DFT results

Ni$_3$Sn (Pmmn) by PBEsol -> volume 12 Å³ per atom [measured: Ni3Sn (Fm-3m): volume = 13.37 Å³/atom (diffraction)]
TaRu$_2$In (Fm$\bar{3}$m) by PET-OMat-S (machine-learned potential) -> volume 16 Å³ per atom